Computed values

monoclinic Hf1 Nb1 Pt2 Te8 [C2/m] | r²SCAN+rVV10 | volume 27.5 Å³ per atom
ScInTe3 [Cmc21], -4.5% uniaxial strain along [100] | HSE06+D3 | volume 32.6 Å³ per atom
SrGaSiH [P3m1], -2.4% biaxial strain in the (10-10) plane | DFT (PBEsol) | volume 17.6 Å³ per atom [measured: unstrained SrGaSiH (P3m1): volume 19.00 Å³/atom (diffraction)]
Cs2AlGaC4O12 [P-1] | HSE06 hybrid DFT | volume 13.5 Å³ per atom
tetragonal Cl1 Gd1 O4 Sb2 [P4/mmm] | MACE-MPA-0 (machine-learned potential) | volume 16.1 Å³ per atom
W3MoSe4Te4 [Cm] | MACE-MPA-0+D3(BJ) (machine-learned potential) | volume 22.8 Å³ per atom
orthorhombic Cd1 O6 Pb3 Zn2 [Cmm2] | r²SCAN+rVV10 | volume 16.9 Å³ per atom
hexagonal Bi2 O9 Si3 [P63/m], +2.4% axial strain in the [1-100] direction | r2SCAN meta-GGA | volume 14.0 Å³ per atom
Ga2SbAs [P-6m2] | BEEF-vdW | volume 23.0 Å³ per atom
tetragonal Ba4 Bi2 S1 [I4/mmm], at p = 4.5 GPa | r²SCAN+D4 | volume 39.6 Å³ per atom
orthorhombic Be1 Cd1 Se3 Zn1 [Imm2], -1.2% axial strain in the [010] direction | MACE-MPA-0 (machine-learned potential) | volume 23.2 Å³ per atom
CsLiZrF6 [P312], -1.5% biaxial strain in the (0001) plane | HSE06 hybrid DFT | volume 18.7 Å³ per atom
KAuSe2O8 [P-1] | DFT (PBEsol) | volume 18.3 Å³ per atom
CaFeIrGe2 [I-4m2] | r2SCAN meta-GGA (remark: doubtful) | volume 17.6 Å³ per atom
triclinic Hf2 Pt2 S6 Se1 Te1 [P1] | rVV10 | volume 22.3 Å³ per atom
PdSn4 [Ccce] | PET-OMAD-S (machine-learned potential) | volume 23.5 Å³ per atom [measured: volume 23.55 Å³/atom (diffraction)]